Simulation summary

Q: What does SevenNet-l3i5 (machine-learned potential) give for AuInSeTe (space group P3m1) (at 8 GPa)?
A: The V/N is 25.2 A^3/atom.

Task: estimate the DFT-r2SCAN result for Y2Ti2O5S2 (YTOS) (space group I4/mmm) (pressure: 12 GPa).
Answer: theoretical Eg 1.19 eV
In the lab, Y2Ti2O5S2 (Ruddlesden-Popper type layered perovskite, tetragonal, I4/mmm) at ambient pressure shows a band gap of 1.9 eV (powder, UV-vis diffuse reflectance spectroscopy).